Calculated properties

rock-salt MnO [Fm-3m] by DFT (PBE) -> E_f -1.25 eV per atom; vs measured: formation enthalpy = -385 kJ/mol (cubic, 298 K)
chalcopyrite zinc tin diarsenide by rev-vdW-DF2 -> cell volume per atom 25.8 Å3/atom; vs measured: volume = 25.04 Å³/atom (diffraction)